At the PBEsol against the same mixture relaxed again level, Ge2Sc (No. 63) (compare: mixture) shows a formation energy with respect to competing phases (PBEsol) of -51 meV per atom. According to r2SCAN meta-GGA, Pd3Cu2 (P4/mmm) has a shear modulus of elasticity of 45 GPa and a modulus of elasticity of 124 GPa. According to DFT (PBEsol), C3Zr4 (No. 12) has an atomic volume of 14.5 Å^3/atom. According to r2SCAN meta-GGA, B3ReU (No. 194) has an atomic volume of 11.3 Å^3/atom. Experiment gives it a volume of 11.40 Å³/atom (diffraction). At the r2SCAN meta-GGA level, Mg6Si2Sr (112) (No. 123) (remark: on (112), next to Mg, Si and Sr) shows a final-state energy for H2 dissociation onto adjacent sites (r2SCAN) of -0.84 eV. At the HSE06 with spin-orbit coupling where it matters, at 300 K level, Ba2N2Zn (No. 139) shows a valence-band DOS effective mass md* from HSE06 of 0.91 mₑ. According to DD-r2SCANH with spin-orbit coupling, SrSnO2 (P21/m) has a calculated E_gap of 3.30 eV. According to r2SCAN meta-GGA, Ca7Ce8Re8CuH48 (R3m) (remark: the magnetic order is undecided) has a net magnetic moment μ of 0.10 μB per atom.